Compound  Symmetry  Theory  Remark  Result  experiment
WAu6Sn  P4/mmm  HSE06 hybrid DFT  -  density of states within about 0.2 eV of the Fermi level 0.354 states/eV per atom  -
In3YSb2Se6  Cm  HSE06 hybrid DFT  -  computed smallest direct gap 1.413 eV  -
Li2PbSe3  Imm2  DFT-LDA  doubtful: it relaxed to a cell whose proportions differ from the given one's by over 8%  lowest optical phonon at the zone centre (negative if imaginary) 24.56 cm⁻¹  -
rock-salt yttrium arsenide  Fm-3m  HSE12  -  volume 24.5 Å³ per atom  volume = 24.21 Å³/atom (diffraction)